Crystal	Symmetry	System	measured	Functional	Result
InAl₅N₄As₂	#146	+1.6% biaxial strain in the (0001) plane	-	PBE0	calculated smallest direct gap 3.049 eV
Zr3S2Se4	P-3m1	-2% biaxial strain in the (0001) plane	-	HISS	calculated smallest direct gap 1.725 eV
Sb₂Se₂Te	#160	+1.2% uniaxial strain along [1-100]	-	r²SCAN+D3(BJ)	calculated smallest direct gap 0.504 eV
pyrochlore lutetium titanate	-	-0.5% uniaxial strain along [001]	-	DFT (PBEsol)	calculated smallest direct gap 2.586 eV
Ba₃PtO₄	#139	-	-	GW (G₀W₀@r²SCAN)	calculated smallest direct gap 2.884 eV
beta-strontium cyanamide	-	-	-	OFR2	calculated smallest direct gap 4.113 eV
ordered MgS₀.₅Se₀.₅	#122	-2% biaxial strain in the (001) plane	-	DFT (PBEsol)	calculated smallest direct gap 2.894 eV
ordered MgSe₀.₅Te₀.₅	#156	+4.5% shear strain between [0001] and [1-100]	-	HSE06 hybrid DFT	calculated smallest direct gap 2.614 eV
B₂NP	#31	at 6 GPa	-	PBE0	calculated smallest direct gap 2.358 eV
Sr5Se4Te	Immm	on the lattice of Ba5Se4Te	-	TASK	calculated smallest direct gap 3.987 eV
B-tantalum pentoxide	-	-	Ta2O5 (Amm2): band gap 4.0 eV (powder, diffuse reflectance)	HSE06 hybrid DFT	calculated smallest direct gap 4.939 eV
CdPb₃Se₂STe	#8	on the lattice of CdHg3Se2STe	-	DFT-LDA	calculated smallest direct gap 0.826 eV
Cs₂TlInF₆	#225	-	-	WC	calculated smallest direct gap 4.691 eV
rutile tin dioxide	#136	+2% biaxial strain in the (100) plane	unstrained SnO2 (P42/mnm): band gap 3.5 eV (approximate)	LC-ωPBE	calculated smallest direct gap 8.173 eV
Ge3Si5	I-42m	-	-	QSGW	calculated smallest direct gap 1.182 eV
Tl2CdZnF6	Fm-3m	-	-	evGW0@r²SCAN	calculated smallest direct gap 7.203 eV
AlBNP	#156	-0.75% biaxial strain in the (0001) plane	-	AM05	calculated smallest direct gap 1.315 eV
MgCdZn₂S₄	#111	on the lattice of MgCdZn2Se4	-	HSE06 hybrid DFT	calculated smallest direct gap 2.606 eV
LiO	P-6m2	+1.5% shear strain between [0001] and [11-20]	unstrained LiO (P63/mmc): optical gap 3.0 eV (powder, 295 K, UV/Vis diffuse reflectance)	HSE06 hybrid DFT	calculated smallest direct gap 4.663 eV; E(ε) − E(0) 0.075 meV atom⁻¹; shear component of the stress tensor 0.149 GPa
ordered Hg₀.₆Zn₀.₄Se	#160	-	-	HSE06 hybrid DFT	calculated smallest direct gap 0.382 eV
Pb₃Sn₂Se₄Te	#160	+6.75% shear strain between [0001] and [1-100]	-	HSE06 hybrid DFT	calculated smallest direct gap 0.419 eV
Rb₂ZnH₄	#139	-	-	N12-SX	calculated smallest direct gap 3.116 eV
lonsdaleite (carbon)	#194	started as lonsdaleite	C (diamond, Fd-3m): smallest direct gap 7.3 eV (298 K)	HSE06 hybrid DFT	calculated smallest direct gap 6.358 eV
RbAuS	Cmcm	-	-	HSE06 hybrid DFT	calculated smallest direct gap 3.146 eV
Ba2CaSeO6	Fm-3m	on the lattice of Ba2SrSeO6	-	HSE06 hybrid DFT	calculated smallest direct gap 3.983 eV
AlLuO3	P-6m2	-	-	HSE06 hybrid DFT	calculated smallest direct gap 4.455 eV
Mg3GeS4	I-42m	-	-	TM	calculated smallest direct gap 1.989 eV
BeZn₂Te₃	#156	at 1 GPa	-	HSE06 hybrid DFT	calculated smallest direct gap 2.776 eV
ordered Si₀.₅Ge₀.₁Sn₀.₄	#119	at 2 GPa	-	PBEsol+D3(BJ)	calculated smallest direct gap 0.149 eV
LiRbTe	F-43m	-	-	WC	calculated smallest direct gap 2.171 eV
B8 barium oxide	-	-3% biaxial strain in the (11-20) plane, other dimensions held	unstrained BaO (NaCl type, Fm-3m): smallest direct gap 3.98 eV (single crystal, 2 K, direct gap at X point)	sX-LDA	calculated smallest direct gap 3.473 eV; E(ε) − E(0) 26.45 meV atom⁻¹; mean in-plane normal stress in the tension-positive convention -7.248 GPa
SrBi₂O₆	#162	-	-	r2SCAN meta-GGA	calculated smallest direct gap 2.015 eV